Calculated properties

Laves phase Bi2Rb
functional: GGA-PBE
a-axis lattice constant: 9.714 Å
density: 7.295 g/cm^3
average nearest-neighbour interatomic distance: 3.632 Å
shortest Rb nearest-neighbour distance: 4.027 Å
longest Rb–neighbour distance in the first coordination sphere: 4.206 Å
measured: a = 9.609 Å (C15)

B2 GdAg [Pm-3m]
functional: PET-OMat-S (machine-learned potential)
volume: 25.0 Å³ per atom
measured: volume 24.76 Å³/atom (diffraction)

SnC7 [P-43m]
functional: PET-OMAD-S (machine-learned potential)
volume: 8.0 Å³ per atom

Zn2AsBr [R3m], +2.25% strain along the [11-20] axis, no transverse cell relaxation
functional: PET-OMAD-S (machine-learned potential)
strain energy per atom: 3.454 meV per atom
uniaxial normal stress (compression negative): 1.879 GPa

PtPd [R-3m], on the lattice of FePd
functional: r2SCAN meta-GGA
N(E) within ~0.2 eV of E_F: 1.517 states/eV per atom
Fermi-surface average of v_F: 4.042 10⁵ m/s

Rh2W2C [R-3m], -1.5% (0001) biaxial strain
functional: GGA-PBEsol
volume: 12.6 Å³ per atom

β-SiBr4
functional: HSE06 hybrid DFT
theoretical band-gap energy: 5.30 eV

Hg2MgSeTe2 [P3m1]
functional: PET-MAD-S 1.6 (machine-learned potential)
remark: without LO-TO splitting
maximum zone-center phonon frequency (no LO-TO splitting): 294 1/cm

HgCd3S3Te [Cm]
functional: r2SCAN meta-GGA
formation energy: -0.60 eV per atom

TiScN2 [P4/mmm], under 15 GPa
functional: PET-OMat-S (machine-learned potential)
volume: 9.9 Å³ per atom

In2Cd3GeO8 [Cm]
functional: HSE06@PBE
theoretical band-gap energy: 1.74 eV

beta-Ag2Te [P21/c], +3% (001) biaxial strain
functional: GGA-PBE
strain energy per atom: 8.301 meV per atom
mean in-plane stress (negative in compression): 1.749 GPa

PbSbS2Br [C2/m], +1% [100] uniaxial strain
functional: r2SCAN+rVV10
electron band mass: 0.35 mₑ

PtNi [R-3m]
functional: GGA-PBE
net spin moment: 0.53 μB per atom
measured: PtNi (disordered, Fm-3m): saturation moment per atom 0.25 μB (disordered, vibrating sample magnetometer)

FeNi3 [Pmmn]
functional: SevenNet-l3i5 (machine-learned potential)
energy relative to the Pm-3m phase: -5.64 meV per atom

Al2BP3 [I-4m2]
functional: HSE06 hybrid DFT
theoretical band-gap energy: 1.58 eV